First-principles data

CuPt-ordered InAlP2 (space group R3m), (11-20) surface, 16.2 Å film / PBE / mean distance to the nearest neighbour: 2.415 Å / distance between the film's outermost nuclei: 14.96 Å / shortest distance between two atoms: 2.347 Å
monoclinic yttrium niobate (space group No. 13), N dopant on an O site (N_O) (4-fold site), doped with 6.25% nitrogen / r2SCAN / net spin moment of the cell: 1 μB / largest spin moment on one atom: 0.514 μB
tetragonal BST50 (space group No. 99), F dopant on an O site (F_O) (site 2 of 4), 1/24 substitution / PBE (remark: doubtful) / net spin moment of the cell: 0.001 μB / largest spin moment on one atom: 0.000 μB
rutile manganese(II) fluoride (space group No. 136), (001) surface, t_film = 5.0 Å / CHGNet 0.3.0 (machine-learned potential) (remark: not the ground state) / surface energy: 0.55 J/m²
3C-germanium carbide, neutral C vacancy (V_C), 32-atom cell, C-rich growth conditions / SevenNet-0 (machine-learned potential) / formation energy: 0.49 eV
YScInN3, (010) slab, thickness ≈ 7 Å, indices referred to the ordered cell, Bi substituted for the outermost Y / LDA / electron affinity: 3.45 eV
MgSiO3 (space group C2/m), (100) surface, 10.4 Å film / PBE+D3(BJ) / electron affinity: 3.46 eV
trigonal HfZrSe2Te2 (space group No. 156), neutral Se vacancy (V_Se) (next to 3 Zr), supercell of 24 atoms / r2SCAN+D3(BJ) / density of states within about 0.4 eV of the Fermi level: 0.316 states/eV per atom
InGa2P2As, (100) slab, with a thickness of about 8 Å, orientation given in the ordered crystal's own axes / HSE06@PBE / electron affinity: 3.60 eV
trigonal MgZn4CdO6 (space group No. 156) / HSE06@PBE / calculated band gap: 1.89 eV
ε-molybdenum trioxide, 2D form, 2-layer slab / HSE06@PBE / calculated band gap: 3.28 eV [experiment: bulk MoO3 (α): band gap = 3.0 eV (approximate, reported values vary from 2.7 to 3.2 eV)]
trigonal Ge3C (space group No. 156), (11-20) surface, t_film = 7.1 Å / LDA / work function: 4.57 eV
monoclinic sodium hydroxide (space group No. 11), (010) surface, t_film = 8.4 Å / HSE06@PBE / calculated band gap: 4.30 eV
monoclinic WMoS3Se (space group No. 6), 2D form, 2-layer slab / PBE+rVV10L (remark: doubtful) / electron affinity: 4.58 eV
rhombohedral InSbSe3 (space group No. 160), 2D form, thickness 1 layer / vdW-DF-cx / calculated band gap: 0.72 eV [experiment: bulk InSbSe3 (α, orthorhombic): band gap = 1.1 eV]
2H-silicon carbide (space group No. 186) / SevenNet-l3i5 (machine-learned potential) / volume: 10.5 Å³ per atom [experiment: volume = 10.34 Å³/atom (diffraction)]
rhombohedral B2NP (space group No. 160), (11-20) surface, t_film = 4.3 Å / PBEsol / mean distance to the nearest neighbour: 1.610 Å / distance between the film's outermost nuclei: 3.603 Å / shortest distance between two atoms: 1.447 Å
monoclinic SnGeS2Se2 (space group No. 6), 2D form, thickness 1 layer / LDA+SOC (remark: doubtful) / ionization potential: 6.26 eV
cubic LiMgFe4O8 (space group No. 216) / HSE06 (remark: not the ground state; doubtful: the run may have ended in a false, metastable or unconverged electronic or spin state) / calculated band gap: 0.00 eV
orthorhombic NbPdSi (space group No. 62), (001) surface, t_film = 3.7 Å / PBE / work function: 4.20 eV
rhombohedral ordered SnS1.75Se0.25 (space group No. 160), neutral S vacancy (V_S) (site 3 of 3), 24 atoms per supercell, pure elements as reference / PBE+D3 (remark: doubtful: it includes the strain energy of another functional's geometry) / formation energy: 1.67 eV
Na (space group P63/mmc), (0001) surface, 9.3 Å film / SevenNet-0 (machine-learned potential) / surface energy: 0.10 J/m² [experiment: Na (bcc, Im-3m): mean surface energy = 0.273 J/m² (polycrystal, ultrasonic measurement)]
monoclinic ordered Sn0.25Ge0.75 (space group No. 12), (001) surface, 21.4 Å thick hydrogen-passivated film / PBEsol / distance between the film's outermost nuclei other than H: 19.54 Å / shortest distance between two atoms other than H: 2.435 Å
orthorhombic ZrSnS4 (space group No. 74), (110) surface, t_film = 7.6 Å / HSE06@PBE / calculated band gap: 1.90 eV